| Formula | Space group | System | Functional | Remark | Result | observed |
|---|---|---|---|---|---|---|
| VMoCr2N4 | P3m1, no. 156 | +2.4% biaxial strain in the (0001) plane, other dimensions held | r2SCAN | - | min. optical phonon freq. at Γ (imag. as negative) 148.3 1/cm | - |
| Sn2AgMgSr | I-4m2, no. 119 | +1.5% uniaxial strain along [001] | PBEsol | - | atomic volume 25.9 Å³/atom | - |
| MoZr3 | Imma, no. 74 | - | HSEsol | - | density of electronic states g(E) within roughly 0.4 eV on either side of the Fermi level 0.766 states/eV per atom | - |
| HfSrF6 | Fm-3m, no. 225 | - | AM05 | - | direction-averaged optical dielectric constant 1.876; directionally averaged long-wavelength refractive index 1.370; birefringence Δn (n_e − n_o) 0.000 | - |
| SnLiCsBr4Cl2 | C2, no. 5 | - | r2SCAN+D3(BJ) | - | heat of formation -1.55 eV/atom | - |
| FeSi-type RuSi | - | -3% uniaxial strain along [001] | r2SCAN | - | strain energy 8.472 meV atom⁻¹; uniaxial stress (+ tensile, − compressive) -7.214 GPa | - |
| PbGe | C2/m | at 2 GPa | AM05 | - | atomic volume 30.5 Å³/atom | - |
| BeGaAlSe4 | I-4 | - | WC | - | atomic volume 22.1 Å³/atom | - |
| PdSrF6 | R-3, no. 148 | - | CAM-B3LYP | - | calculated lowest direct bandgap 8.011 eV | - |
| GaInN2 | R3m, no. 160 | at 16 GPa | r2SCAN | - | atomic volume 12.4 Å³/atom | - |
| TiSe2 | Pbca | - | MACE-MPA-0 (machine-learned potential) | - | atomic volume 20.1 Å³/atom | TiSe2 (P-3m1): volume 21.80 Å³/atom (diffraction) |
| chalcopyrite ZnSiP2 | I-42d, no. 122 | -0.8% uniaxial strain along [100] | PBEsol | - | atomic volume 18.7 Å³/atom | - |
| Ir2SrAs2 | I4/mmm, no. 139 | - | MS2 | doubtful: it includes the strain energy of another functional's geometry | heat of formation -0.58 eV/atom | - |
| ScSr2SbO6 | R-3, no. 148 | - | LC-ωPBE | - | calculated lowest direct bandgap 11.74 eV; elastic modulus C11 179.3 GPa; elastic modulus C12 244.6 GPa; elastic modulus C13 95.75 GPa; elastic modulus C33 284.2 GPa; elastic modulus C44 -61.06 GPa | - |
| AlScPAs | P3m1, no. 156 | - | r2SCAN | - | min. optical phonon freq. at Γ (imag. as negative) 36.96 1/cm; direction-averaged optical dielectric constant 8.203; directionally averaged long-wavelength refractive index 2.864 | - |
| AlNi4Y | Cmmm, no. 65 | - | MACE-MPA-0 (machine-learned potential) | - | atomic volume 14.2 Å³/atom | - |